DFT results

Calculations on cubic Cs2HgSe (Pm-3m) with PBEsol yield a volumetric mass density of 5.668 g/cm3, an average nearest-neighbor distance of 3.547 Å and a lattice constant a of 8.614 Å.

With r2SCAN, we obtain for trigonal Nb3TaC3Si (P3m1) an average DOS within approximately ±0.4 eV of the Fermi level of 0.410 states/eV per atom.

With GFN1-xTB (tight binding), we obtain for fluorite-type CoSi2 (Fm-3m) ((001) biaxial strain, ε = -1.6%) an atomic volume of 13.6 Å³/atom. When unstrained CoSi2 (Fm-3m) is measured, the volume is 12.87 Å³/atom (diffraction).

Calculations on rhombohedral VTaC2 (R-3m) ((0001) biaxial strain, ε = -0.5%) with PET-MAD-S 1.6 (machine-learned potential) yield an atomic volume of 10.0 Å³/atom.

Calculations on ScNbO4 (Pmc21) with MACE-MPA-0 (machine-learned potential) yield a formation enthalpy of -3.11 eV per atom.

Calculations on rhombohedral Fe3Al3Se4O4 (R3m) with PET-OMat-S (machine-learned potential) (remark: without LO-TO splitting) yield a highest Γ-point phonon frequency of 722 cm⁻¹.

With PET-OMat-S (machine-learned potential), we obtain for orthorhombic Pb2Mg3S4Se (Imm2) an atomic volume of 28.5 Å³/atom.

With PBE+U, we obtain for ZnV2O4 (I41/a) a largest atomic spin magnetic moment of 1.900 Bohr magnetons. Measurements on ZnV2O4 (Fd-3m) find an ordered moment of 0.65 μB (for V, in the slightly tetragonal phase below 51 K, at 1.8 K, by neutron diffraction, on a powder).

Calculations on monoclinic Bi2FeAlO6 (C2/m) with r2SCAN (remark: doubtful: it includes the strain energy of another functional's geometry) yield a formation enthalpy of -1.75 eV per atom.

With PBEsol, we obtain for β-Ge3N4 (P63/m) (-4.5% biaxial strain in the (0001) plane) a ΔE vs. the undeformed cell of 67.66 meV/atom and an avg. in-plane stress (+ = tension) of -18.88 GPa.

Calculations on NaLiCl2 (Amm2) with PET-OMAD-S (machine-learned potential) (remark: without LO-TO splitting) yield a highest Γ-point phonon frequency of 384 cm⁻¹.

With B3LYP, we obtain for scheelite-type AgTcO4 (I4_1/a) a theoretical E_gap of 2.91 eV.

With PBE+D3(BJ), we obtain for orthorhombic Al5P4As (Imm2) (-3% strain applied along the [100] axis) an effective mass of electrons of 0.33 m_e.

With LDA, we obtain for rhombohedral Ru3Rh (R-3m) a theoretical E_gap of 0.00 eV.

Calculations on SiGe (P-6m2) (+1% uniaxial strain along [11-20]) with GFN1-xTB (tight binding) yield a ΔE vs. the undeformed cell of 0.787 meV/atom and an axial stress under uniaxial loading (tensile positive) of 1.059 GPa.

With SCAN, we obtain for PtNi3Cu2Al4 (P3m1) an average DOS within approximately ±0.2 eV of the Fermi level of 0.497 states/eV per atom.

Calculations on monoclinic Cd5ZnS5Se (P2) (+3% strain applied along the [001] axis) with r2SCAN yield a theoretical minimum direct band gap of 1.468 eV.

With LDA, we obtain for orthorhombic GeSi7 (Pmm2) (at 1 GPa) a theoretical E_gap of 0.45 eV.

Calculations on trigonal B2NP (P3m1) with GFN1-xTB (tight binding) yield a C13 of 80.11 GPa, a C33 of 621.4 GPa, a C44 of 149.1 GPa, a polycrystalline Poisson's ratio ν (Hill average) of 0.184, a calculated Vickers hardness (empirical relation) of 26.32 GPa and an isotropic aggregate V_P of 12.08 km/s.

Calculations on cubic SiC7 (P-43m) ((001) biaxial strain, ε = +2.4%) with MEAM (force field) (remark: without LO-TO splitting) yield a highest Γ-point phonon frequency of 1076 cm⁻¹.

Calculations on hexagonal TaNbC2 (P-6m2) with PET-OMat-S (machine-learned potential) yield an atomic volume of 11.7 Å³/atom.

With r2SCAN, we obtain for trigonal VHfSSe3 (P3m1) (ferromagnetic configuration) a net magnetization of 0.18 μ_B/atom.

With SevenNet-0+D3(BJ) (machine-learned potential), we obtain for orthorhombic Zr2O3Te (Pmm2) an atomic volume of 19.6 Å³/atom.

With revTPSS, we obtain for Sn4SSe3 (P4/mmm) a formation enthalpy of -0.48 eV per atom.

Calculations on trigonal Sc2Ge2S5 (P-3m1) with LDA yield an effective mass of electrons of 0.37 m_e.

With PBE, we obtain for tetragonal Cu2CdSiO4 (P4mm) (remark: doubtful: it includes the strain energy of another functional's geometry) a formation enthalpy of -0.73 eV per atom.

Calculations on tetragonal In2Ga2Al3Sb7 (I-4m2) with r2SCAN yield a formation enthalpy of -0.23 eV per atom.

Calculations on alpha-VSO5 (ferromagnetic configuration) with r2SCAN+rVV10 yield a theoretical E_gap of 1.15 eV.

Calculations on hexagonal SiSn (P6_3/mmc) with PBE yield a mean Fermi velocity ⟨v_F⟩ of 10.48 10⁵ m/s, a G_VRH of 21.51 GPa, an aggregate Young's modulus Y (VRH) of 57.61 GPa, a polycrystalline Poisson's ratio ν (Hill average) of 0.339, an isotropic aggregate V_P of 4.114 km/s and a transverse wave speed c_T in a polycrystalline solid of 2.029 km/s.

Calculations on monoclinic Zr2Ta3C5 (C2/m) ((001) biaxial strain, ε = +0.75%) with PBEsol yield a maximum first-shell bond length around carbon of 2.322 Å and an out-of-plane strain normal to (001) of -0.385 %.

Calculations on monoclinic HfZrO4 (Pc) (-1% strain applied along the [100] axis) with PBE yield a ΔE vs. the undeformed cell of 0.838 meV/atom and an axial stress under uniaxial loading (tensile positive) of -2.208 GPa.

Calculations on MnB3O6 (Ibam) with PBE+U yield a net magnetization of 0.40 μ_B/atom.